Computed values

half-Heusler IrZrSb, -1.2% (001) biaxial strain
functional: MN12-L
theoretical band gap: 1.71 eV
measured: unstrained IrZrSb (F-43m): optical gap 1.9 eV (diffuse reflectance)

In₂ScYN₄ [P4/mmm]
functional: LDA
remark: doubtful: the gap is so narrow that the bands may be crossed or inverted
theoretical band gap: 0.10 eV

Al₃GdLa₂Te₆ [P1]
functional: TPSSh
remark: doubtful
theoretical band gap: 0.71 eV

TlY₂RbS₄ [P6̄m2]
functional: r2SCAN
theoretical band gap: 2.42 eV